NbMoC$_{2}$ (space group Pmm2, no. 25), under biaxial strain of +1% in the (001) plane, other dimensions fixed
functional: r²SCAN
average DOS within approximately ±0.2 eV of the Fermi level: 0.625 states/eV per atom
mean Fermi velocity ⟨v$_{F}$⟩: 3.662 10⁵ m/s
strain energy per atom: 5.424 meV per atom
average of the two in-plane principal stresses (tension taken as positive): 7.698 GPa

Pt$_{2}$Si (space group Fm$\bar{3}$m, no. 225)
functional: r²SCAN
bulk elastic modulus: 230 GPa

L10 FePd
functional: r²SCAN
volume: 13.7 Å3/atom

CuFeRh$_{2}$F$_{12}$ (space group P$\bar{1}$, no. 2)
functional: GGA-PBE
remark: doubtful: the gap is so narrow that the bands may be crossed or inverted
calculated bandgap energy: 0.05 eV

PtPdSi2 (space group Pmc21)
functional: AM05
average DOS within approximately ±0.2 eV of the Fermi level: 0.241 states/eV per atom

MoCoIr (space group Imma)
functional: GGA-PBEsol
volume: 13.4 Å3/atom

GeZrO$_{4}$ (space group P$\bar{4}$m2, no. 115)
functional: PBE0@PBE
calculated direct band gap: 3.284 eV

zinc-blende GaP (space group F$\bar{4}$3m, no. 216), under biaxial strain of +2.4% in the (001) plane, other dimensions fixed
functional: GGA-PBE
remark: doubtful
static dielectric constant ε$_{0}$: 13.9
experiment: unstrained GaP (zincblende, F-43m): static permittivity 11.1 (300 K)

Y$_{2}$ScInN$_{4}$ (space group P2/m, no. 10)
functional: GGA-PBEsol
remark: without LO-TO splitting
top zone-centre optical mode: 573 cm-1

BAlAsSb (space group R3m)
functional: GGA-PBEsol
electron effective mass m*: 0.32 mₑ

AgAl (space group P6$_{3}$/mmc, no. 194), at the lattice parameters of CoAl
functional: MS2
remark: doubtful
mean Fermi velocity ⟨v$_{F}$⟩: 8.058 10⁵ m/s

ordered Cd$_{0.5}$Zn$_{0.5}$Te (space group P3m1, no. 156), +1% (0001) biaxial strain
functional: r²SCAN
strain energy per atom: 1.437 meV per atom
average of the two in-plane principal stresses (tension taken as positive): 0.818 GPa

ordered W$_{0.75}$Mo$_{0.25}$Se$_{2}$ (space group Pmm2, no. 25), [010] axis strained by +3%, remaining dimensions unchanged
functional: HSE06@PBE
calculated bandgap energy: 1.40 eV

Ta$_{2}$O$_{5}$ (space group Pmm2, no. 25), under uniaxial strain of +0.5% in the [001] direction
functional: GGA-PBEsol
calculated direct band gap: 2.626 eV
experiment: unstrained Ta2O5 (Amm2): band gap 4.0 eV (powder, diffuse reflectance)

TaNb$_{5}$N$_{6}$ (space group Cm, no. 8), -1.5% (001) biaxial strain
functional: GGA-PBE
maximum distance from Ta to its first-shell neighbors: 2.214 Å
(001) out-of-plane strain: 1.032 %

LiAuO (space group Fddd, no. 70), under uniaxial strain of -2.25% in the [100] direction
functional: optB88-vdW
remark: doubtful: it relaxed to a cell whose proportions differ from the given one's by over 8%
strain energy per atom: 1.709 meV per atom
uniaxial stress (tension positive): -1.794 GPa